Ta2Ti2Si3Ge [Pm], on the lattice of W2Ti2Si3Ge by GGA-PBEsol -> density of states within about 0.2 eV of the Fermi energy 0.600 states/eV per atom
HgZn7SeTe7 [Pm] by PET-OMat-S (machine-learned potential) -> heat of formation -0.44 eV per atom
KCu2NbSe4 (potassium copper niobium selenide) [Ama2], at 4 GPa by PW91 -> calculated lowest direct bandgap 1.334 eV
TaVO5 (tantalum vanadium oxide) [P2/m], at 10 GPa by vdW-DF-cx -> volume per atom 11.1 Å³/atom; vs experiment: TaVO5 (Pnma) at ambient pressure: volume 16.19 Å³/atom (diffraction)
reidite (zirconium orthosilicate), -2% biaxial strain in the (100) plane by rigid-ion Morse (force field) -> volume per atom 9.7 Å³/atom; vs experiment: unstrained ZrSiO4 (I41/a): volume 10.09 Å³/atom (diffraction)
ordered In0.25Al0.75N [P3m1] by DFT-LDA -> hole effective mass mh* harmonically averaged over directions 0.684 m_e
CdHgZn2S4 (cadmium mercury zinc sulfide) [Cm], at 6 GPa by vdW-DF -> volume per atom 22.6 Å³/atom
intermetallic Fe2Pt3Pd3 [P-4m2] by GGA-PBEsol -> calculated bandgap energy 0.00 eV
Nb2CS2, nanosheet, +3% uniaxial strain along a shortest lattice vector by GGA-PBE -> work function φ 5.61 eV
TiSiO4 [P63mc] by LDA+U (remark: doubtful: the cell's symmetry or starting geometry may have kept it from a lower structure) -> volume per atom 20.6 Å³/atom
intermetallic MnFePt [Cm] by PET-OMat-S (machine-learned potential) (remark: doubtful) -> VRH shear modulus G 53.71 GPa, Young's modulus (Voigt–Reuss–Hill average) 144.2 GPa, max. Γ phonon freq. (computed cell) 271.7 1/cm, Poisson's ratio from the Hill-averaged bulk and shear moduli 0.342, aggregate compressional wave velocity VP 4.300 km s⁻¹, polycrystalline shear wave velocity 2.105 km s⁻¹
intermetallic PtNi4CuAl6 [Pm] by GGA-PBEsol -> heat of formation -0.66 eV per atom
AuPb2Sn2 [Ccc2] by LAK (remark: doubtful: it includes the strain energy of another functional's geometry) -> heat of formation 0.12 eV per atom
Nb4CN3 [Cmmm], +2.25% shear strain between [001] and [010] by GGA-PBEsol -> density of states within about 0.2 eV of the Fermi energy 0.401 states/eV per atom, total energy per atom referenced to zero strain 2.217 meV atom⁻¹, τ 2.934 GPa
FeTaP2I2 [P-6m2] by PBE+D3(BJ) -> magnetic moment per atom 0.21 Bohr magnetons per atom
L12-ordered Fe3Pt, -1% uniaxial strain along [001] by TPSS -> density of states within about 0.2 eV of the Fermi energy 1.054 states/eV per atom, spin polarisation near the Fermi level -50.81 %, largest local magnetic moment (spin contribution) 2.638 μB; vs experiment: unstrained Fe3Pt (Pm-3m): ordered moment 2.7 μB (for Fe)